DFT results

* trigonal Cd$_{2}$CaAs$_{2}$ (P$\bar{3}$m1): r²SCAN+rVV10 net magnetic moment 0.0 μB per atom
* orthorhombic CdSr$_{2}$As$_{2}$ (Cmc2$_{1}$): hybrid DFT (HSE06) Young's modulus 65.7 GPa, shear modulus 26 GPa, bulk modulus 42 GPa, universal index of elastic anisotropy 0.39
* beta-Ga2O3 (C2/m): DFT (r2SCAN) density 5.93 g/cm³, energy above competing phases -335 meV/atom, cohesive energy 4.93 eV/atom [experiment: density = 5.88 g/cm³ (beta), cohesive energy = 4.9031 eV per atom (β, monoclinic, 0 K)]
* Co2ErB2 (I4/mmm): DFT (r2SCAN) bulk modulus 157 GPa
* β-CrSr$_{2}$O$_{4}$: r²SCAN+U formation energy -2.8 eV per atom
* rock-salt HfN (Fm-3m): DFT (r2SCAN) tensile strain at the peak stress 12 %, ideal tensile strength along a cube axis 30.3 GPa
* cubic Co$_{16}$Hf$_{6}$Si$_{7}$ (Fm$\bar{3}$m): DFT (r2SCAN) net magnetic moment 0.0 μB per atom
* LiLa2MoO6 (P21/c): r²SCAN+U net magnetic moment 0.1 μB per atom
* NaP5 (Pnma), (101) surface: DFT (r2SCAN) surface energy 0.5 J/m²
* orthorhombic Ni$_{2}$TiHfH$_{6}$ (Amm2): DFT (r2SCAN) formation energy -0.4 eV per atom
* ScRu2Si2 (I4/mmm): DFT (r2SCAN) density 6.43 g/cm³, energy above competing phases 25 meV/atom, cohesive energy 6.03 eV/atom, states at Fermi level 0.49 per eV per atom
* Sr3CaCl4F4 (P4mm): hybrid DFT (HSE06) calculated least direct gap 7.15 eV
* tetragonal Ni$_{4}$CaAs$_{3}$ (101) (P4/mmm), spin-unpolarized: DFT (r2SCAN) (remark: perhaps lowered by a distortion) surface energy 0.8 J/m²
* tetragonal InSiS$_{3}$ (I4/m): r²SCAN+rVV10 density 3.03 g/cm³, energy above competing phases 86 meV/atom, cohesive energy 3.99 eV/atom
* Nb6PdPt (Pm-3): DFT (r2SCAN) volume 17 Å³ per atom
* orthorhombic Cd$_{3}$Ni$_{2}$Tm$_{2}$ (Cmmm): r²SCAN+DMFT at 600 K with a fixed double counting, paramagnetic (remark: 4f levels left out; 4f moments left out) paramagnet's gap by DMFT 0.0 eV, mass enhancement by DMFT 1.07, electronic heat capacity coefficient γ by DMFT, per formula unit 7.4 mJ/(mol K²), largest instantaneous local moment along one axis by DMFT 0.96 μB, paramagnet's largest lasting local moment along one axis by DMFT 0.02 μB
* orthorhombic chromium vanadate (CrVO$_{4}$) (Cmmm): r²SCAN+U bulk modulus 237 GPa [experiment: CrVO4 (CrVO4-type, Cmcm): bulk modulus = 63 GPa]
* hexagonal Ga$_{3}$Ti$_{2}$Zr$_{3}$ (P6$_{3}$/mcm): DFT (r2SCAN) formation energy -0.6 eV per atom
* Ag3AsS3 (R3c): derived from r²SCAN and from the RPA on formation and cohesion (on r²SCAN's orbitals) excess of the RPA's formation energy over the functional's 0.02 eV per atom
* Ta4Mn3Os (Pmmm), (112) surface, no spin: DFT (r2SCAN) surface energy 3.1 J/m²
* VMn2NiP2 (Pmc21): DFT (r2SCAN) net magnetic moment 0.0 μB per atom
* tetragonal ditungsten boride (W$_{2}$B) (I4/mcm), (211) slab: DFT (r2SCAN) surface energy 3.3 J/m²
* hexagonal NbNaO$_{2}$ (0001) (P6$_{3}$/mmc): DFT (r2SCAN) ionization potential 2.7 eV
* hexagonal IrFe$_{3}$ (10$\bar{1}$2) (P$\bar{6}$m2): DFT (r2SCAN) surface energy 2.1 J/m²
* vanadium dioxide(B) (C2/m): r²SCAN+U shear modulus 63 GPa, Young's modulus 169 GPa
* tetragonal calcium diazenide (CaN$_{2}$) (I4/mmm): DFT (r2SCAN) formation energy -0.7 eV per atom
* Nb2Mn (I4/mmm): DFT (r2SCAN) bulk modulus 209 GPa
* cubic WMgSrBaO$_{6}$ (F$\bar{4}$3m): r²SCAN+U shear modulus 87 GPa, Young's modulus 216 GPa
* monoclinic Ti$_{5}$Sb (C2/m), double counting: fixed, bands: r2scan, kelvin: 600: r²SCAN+DMFT at 600 K with a fixed double counting magnetic ions' share of the states at the poorer edge of the gap by DMFT, taken as 0 if there is no gap or a wide band sets it 0.00 %
* rhombohedral FeMn$_{3}$S$_{6}$ (R$\bar{3}$): the RPA on formation and cohesion (on r²SCAN's orbitals) cohesive energy by the RPA 3.54 eV per atom
* orthorhombic Ni$_{2}$Y$_{3}$Si$_{2}$ (Pbcm): DFT (r2SCAN) bulk modulus 101 GPa
* Ruddlesden-Popper Zr$_{2}$Ba$_{3}$S$_{7}$ (I4/mmm): hybrid DFT (HSE06) calculated least direct gap 1.57 eV [experiment: Zr2Ba3S7 (P42/mnm): band gap = 1.28 eV (single crystal, 295 K, photoluminescence peak)]